Compound  Symmetry  Case  Method  Calculated band gap [eV]  observed
UReB4  Cmmm  -  HSEsol  0.00  -
rhombohedral zirconium disulfide  #166  isolated sheet, thickness of 2 layers  LDA  0.76  bulk ZrS2 (1T octahedral layered, P-3m1): band gap 1.68 eV
B31 rhodium germanide  -  (001) surface plane, 9.7 Å thick layer  PBEsol  0.00  bulk RhGe (B31 (MnP type), Pnma): band gap 0 eV (a metal, no gap)
W4Cr5  I4/mmm  -  HSE06  0.00  -
orthorhombic BiZnBa2Sb  #36  -  HSEsol  0.45  -
tetragonal AgPd4Ca5  #123  (101) surface plane, 10.3 Å thick layer  HISS  0.00  -
tetragonal AgV4S8  #119  -  PBEsol+DMFT  0.00  -
tetragonal Cs2GeF2Cl4  #139  (100) surface plane, 7.0 Å thick layer  HSE06  5.00  -
D019 Co3Ti  -  (10-10) surface plane, 8.7 Å thick layer  PBEsol+DMFT  0.00  -
rhombohedral Ga6YLa2  #166  -  WC  0.00  -
cubic NbSi  #198  (001) surface plane, 10.0 Å thick layer  HSE12s+SOC  0.00  -
ZrMgSb  -  slab cut parallel to the (100) plane, thickness t ≈ 11 Å (ordered-cell indices), Cd substitution at the outermost Mg sites  PBEsol  0.00  -
orthorhombic PtCo5Mn6  #71  (001) surface plane, 6.1 Å thick layer  HISS  0.00  -
tetragonal FeYB  #129  (100) surface plane, 12.3 Å thick layer  PBEsol+DMFT  0.00  -
monoclinic Sn4Ag6Ca3Si2  #12  -  HISS  0.00  -
PbSnS2  C2/m  (010) surface, 4.1 Å film  HISS  2.35  bulk PbSnS2 (Pnma): optical gap 1.05 eV
tetragonal OsK2RbO4  #119  (100) surface plane, 9.5 Å thick layer  HSE06  0.63  -
trigonal Al2NbHf3C2  #156  (11-20) surface plane, 8.0 Å thick layer  HSE06  0.00  -
monoclinic Ti3Pb2O8  #12  -  GW (G₀W₀@r²SCAN)  3.59  -
Al2GeTe  I-42d  (110) surface, 14.8 Å film  HSE06  1.00  -
Pd2BaSb2  -  slab cut parallel to the (100) plane, ~7 Å thick, outermost Pd replaced by Ni  PBEsol  0.00  -
triclinic Pd8Pt3Mg2  #2  (010) surface plane, 5.9 Å thick layer  r²SCAN  0.00  -
triclinic BiSb3Se8  #1  -  r²SCANh  1.32  -
V4W  R-3m  -  r²SCAN+SOC  0.00  -